[r2SCAN+rVV10] PoTe (space group No. 154): computed band gap = 0.2 eV
[HSE06+D3] CsO2 (space group No. 71): computed band gap = 2.0 eV
[hybrid DFT (HSE06)] TaBO4 (space group No. 141): computed band gap = 5.3 eV
[hybrid DFT (HSE06)] pyrite-type CdS2: computed band gap = 2.2 eV
[hybrid DFT (HSE06)] MoO3 (space group No. 146): computed band gap = 3.4 eV; vs observed: MoO3 (orthorhombic alpha-MoO3, Pnma): band gap 3.2 eV
[optB86b-vdW] KAuBiBr (space group No. 129): computed band gap = 0.0 eV
[hybrid DFT (HSE06)] CaTa2N4 (space group No. 12): computed band gap = 2.2 eV
[DFT (r2SCAN)] B2 NiGa: computed band gap = 0.0 eV
[hybrid DFT (HSE06)] ordered Mg0.5Hg0.5O (space group No. 166): computed band gap = 3.1 eV
[hybrid DFT (HSE06)] Ba4HfTi3O12 (space group No. 107): computed band gap = 3.6 eV
[hybrid DFT (HSE06)] Li4BaSe3 (space group No. 166): computed band gap = 3.2 eV
[an optimally tuned hybrid with spin-orbit coupling] W2Si3O12 (space group No. 60): computed band gap = 5.4 eV
[hybrid DFT (HSE06)] FeSbSe (space group No. 14): computed band gap = 1.2 eV
[hybrid DFT (HSE06)] CaMg(O2)2 (space group No. 148): computed band gap = 5.5 eV
[r2SCAN+rVV10] Cd3BeSe4 (space group P-43m): computed band gap = 1.6 eV
[evGW0] wurtzite GaN (space group P63mc): computed band gap = 3.6 eV; vs observed: band gap 3.4 eV (bulk)